Calculated properties

[r²SCAN] anatase (TiO2), under biaxial strain of +1.6% in the (100) plane: calculated band gap = 2.57 eV; vs experiment: unstrained TiO2 (anatase, I41/amd): band gap = 3.2 eV
[GGA-PBEsol] ordered Zn0.5Cd0.5O in P4/mmm, tetragonal, +3.6% biaxial strain parallel to (100), zero out-of-plane strain: density of states within about 0.2 eV of the Fermi level = 0.128 states/eV per atom, energy relative to the unstrained cell = 30.23 meV/atom, mean in-plane stress, positive in tension = 10.79 GPa
[GGA-PBE] TaSiAs in P4/nmm, tetragonal: density of states within about 0.2 eV of the Fermi level = 0.251 states/eV per atom
[r²SCAN] Ruddlesden–Popper Sr3Co2O5Cl2, -1.5% uniaxial strain parallel to [110] (remark: doubtful): largest spin moment on one atom = 2.676 μB
[DFT-LDA] ordered Mg0.5Zn0.5O in P3m1, trigonal, under biaxial strain of +2% in the (0001) plane: strain normal to the (0001) plane = -2.764 %
[GGA-PBEsol] Ca3AsI3 in Pm-3m (remark: without LO-TO splitting): highest zone-center phonon = 187 cm⁻¹
[DFT-LDA] BaCaTi2O6 in Pm, monoclinic: hole mass (harmonic mean over directions) = 1.175 m_e
[GGA-PBE] HfZrVRe3 in P6_3mc, hexagonal, under biaxial strain of -1.5% in the (0001) plane: strain normal to the (0001) plane = 1.497 %
[r²SCAN] MoCoSi in P-62m, -1.5% uniaxial strain along [11-20]: calculated band gap = 0.00 eV
[HSEsol] AlInGa2O6 in P-3m1, trigonal: calculated smallest direct gap = 3.858 eV
[r²SCAN] ordered W0.25Mo0.75Te2 in Imm2, orthorhombic, +1.5% uniaxial strain parallel to [001] (remark: doubtful): electron effective mass = 0.58 electron masses
[SevenNet-0 (machine-learned potential)] ThPd2Ge2 in I4/mmm, tetragonal: shear modulus (Hill average) = 19.02 GPa, Young's modulus (Hill average) = 54.27 GPa, elastic constant C11 = 156.8 GPa, elastic constant C12 = 89.73 GPa, elastic constant C13 = 116.5 GPa, elastic constant C33 = 164.8 GPa